Experimentally, CdO (Fm-3m) has a bulk modulus of 150 GPa (powder, high-pressure X-ray diffraction).
Task: estimate the LDA result for wurtzite CdO [P63mc].
Answer: B0 106 GPa

Q: What does r2SCAN give for tetragonal intermetallic LiPb [P4/mmm]?
A: The B0 is 36 GPa.